Computed values

r2SCAN predicts that Hf6Ge5 (space group Ibam) has a volume of 18.6 Å^3/atom.
r2SCAN+rVV10 gives UMoO6 (space group C2/m) a volume of 14.9 Å^3/atom. In the lab, UMoO6 (P21/c) shows a volume of 16.21 Å³/atom (diffraction).
r2SCAN gives Rb3MnRh2Sn4O14 (space group P-1) a volume of 16.6 Å^3/atom.
r2SCAN predicts that ZrWMo (space group Imma) has a volume of 18.4 Å^3/atom.
HSEsol predicts that Ba16Al7TiSnSb7S40 (space group Cm) has a volume of 26.4 Å^3/atom.
HSE06 gives Cs2MgSiS4 (space group Fddd) a volume of 32.7 Å^3/atom.
HSE06 gives Sr3ONF (space group Pnma) a volume of 18.2 Å^3/atom.
r2SCAN gives Ir28Zn28B (space group P3) (nonmagnetic calculation) a volume of 13.8 Å^3/atom.